Simulation summary

MGGAC run on O12V6W (R-3, No. 148) finished: calculated VBM–CBM gap = 0.15 eV
DD-PBE0+SOC run on In2O5Pb2 (P4/mmm, No. 123) finished: calculated lowest direct bandgap = 1.606 eV
HSE06 run on MgPd2Zr (Fm-3m, No. 225) (remark: without LO-TO splitting) finished: highest Γ-point phonon frequency = 261 1/cm
vdW-DF2 run on AlHfIr (F-43m, No. 216) finished: E_f = -0.85 eV per atom
PBEsol run on BiCuO8W2 (P1, No. 1), ε_biax = -1% in the (001) plane (remark: without LO-TO splitting) finished: highest Γ-point phonon frequency = 877 1/cm
PBEsol run on AgCd (R-3m, No. 166) finished: ρλ figure of merit for c-axis transport = 9.255 10⁻¹⁶ Ω m²
rev-vdW-DF2 run on CaCsH6Ir (F-43m, No. 216) finished: calculated VBM–CBM gap = 2.78 eV
r2SCAN+SOC run on MgZr3 (P63/mmc, No. 194) finished: cell volume per atom = 22.5 A^3/atom
HSE06+BSE run on alumina (Cmc21, No. 36), ε_biax = +3% in the (001) plane finished: binding energy E_bind of the lowest momentum-direct exciton = 0.926 eV, E_X (lowest bright state) = 4.815 eV, refractive index at 589 nm including excitonic effects = 1.653; vs observed: unstrained Al2O3 (R-3c): exciton binding 0.13 eV (from a model of the critical points, by vacuum ultraviolet spectroscopy); unstrained Al2O3 (sapphire, R-3c): refractive index 1.755 (single crystal, at 1010 nm, slightly birefringent)
PET-OMat-S+D3(BJ) (machine-learned potential) run on lithium thiogallate (I-42d, No. 122) finished: E_f = -1.14 eV per atom
HSE06 run on AlBa2BiO6 (Fm-3m, No. 225), cell parameters taken from Ba2ScBiO6 finished: calculated lowest direct bandgap = 0.309 eV
optB88-vdW run on Zn2GeSiSb4 (I-4) finished: cell volume per atom = 29.5 A^3/atom
RPA@r2SCAN run on AlB2-type scandium diboride finished: E_f = -0.88 eV per atom; vs observed: formation enthalpy -307 kJ/mol (AlB2 type, solution calorimetry)
r2SCAN run on AgCdCuSe4Si (I-4, No. 82) finished: lowest optical phonon frequency at Γ (imaginary shown as negative) = 34.90 1/cm
rVV10 run on HfSnSe2Te2 (P-3m1) finished: elastic constant C33 = 36.95 GPa, elastic constant C44 = 9.54 GPa, Poisson's ratio (Hill) = 0.279
PBEsol run on AsCaCu (P63/mmc, No. 194) finished: polycrystalline shear modulus in the Voigt-Reuss-Hill approximation = 47.79 GPa, isotropic Young's modulus in the Voigt–Reuss–Hill (VRH) scheme = 117.0 GPa, elastic constant C11 = 178.1 GPa, elastic constant C12 = 52.19 GPa, elastic constant C13 = 34.03 GPa, elastic constant C33 = 85.08 GPa
PET-MAD-S 1.6+D3(BJ) (machine-learned potential) run on F6SnSr (R-3m, No. 166) (remark: without LO-TO splitting) finished: highest Γ-point phonon frequency = 604 1/cm
TM run on N3WY (R3c, No. 161), at p = 5 GPa finished: cell volume per atom = 11.9 A^3/atom
PBEsol run on CdScGaSe2Te2 (C2) finished: lowest optical phonon frequency at Γ (imaginary shown as negative) = 37.75 1/cm, ⟨ε_∞⟩ = 7.970, isotropically averaged refractive index n(λ → ∞) = 2.823
AM05 run on GePtSn (F-43m, No. 216) finished: K_0 = 119 GPa
r2SCAN run on WMoRu4Cu2 (Amm2) finished: λ_ep = 0.584, electron MFP at 300 K = 2.620 nm
r2SCAN run on Ba3S4Sn (Pmm2, No. 25), at p = 4 GPa finished: cell volume per atom = 27.9 A^3/atom
HSE06 run on C5Si2TiW2 (R3m, No. 160), +3% uniaxial deformation along [0001] finished: cell volume per atom = 12.0 A^3/atom
PBEsol run on BeCdS4Zn2 (P-42m, No. 111) finished: K_0 = 78 GPa